{"compound": "Ag2CuIn", "space_group": "P3m1", "method": "r²SCAN", "volume [Å^3/atom]": 17}
{"compound": "Sb4SSe3Te2", "space_group": "R3m", "method": "r²SCAN+rVV10", "theoretical energy band gap [eV]": 0.5}
{"compound": "Sr₄Ti₄O₁₁", "space_group": "Amm2, No. 38", "method": "DFT-LDA", "remark": "doubtful: it includes the strain energy of another functional's geometry", "ΔE_f [eV/atom]": -3.4}
{"compound": "UPtPb", "space_group": "P-62m", "method": "PET-OMat-S (machine-learned potential)", "K_0 [GPa]": 96}
{"compound": "PbHfS₃", "space_group": "R3̄, No. 148", "method": "r²SCAN", "volume [Å^3/atom]": 25, "measured": "PbHfS3 (Pnma): volume 23.40 Å³/atom (diffraction)"}
{"compound": "Hf8Ru3Pt", "space_group": "P4/mmm", "method": "PET-OMat-S (machine-learned potential)", "ΔE_f [eV/atom]": -0.5}
{"compound": "MnN₂O₂", "space_group": "P3̄m1, No. 164", "method": "r²SCAN+rVV10+SOC", "highest spin magnetic moment among all atomic sites [μ_B]": 2.971, "max. abs. orbital moment on a single atom [μ_B]": 0.016}
{"compound": "Ag2PdAuSn2", "space_group": "P4/nmm", "method": "r²SCAN", "DOS within ~0.4 eV of E_F [states/eV per atom]": 0.312}